Li4BiS2Br3 (space group R-3m) by r²SCAN+D4 → energy of formation -1.39 eV/atom
KUO3 (space group Pm-3m) by r²SCAN+U → volume 16.0 Å³/atom
HoErN2 (space group R-3m) by r²SCAN+rVV10 → density 10.64 g/cm³, energy above competing phases 0 meV/atom
hematophanite (Pb4Fe3O8Cl) by r²SCAN+U → volume 14.8 Å³/atom; vs observed: Pb4Fe3O8Cl (P4mm): volume 14.70 Å³/atom (diffraction)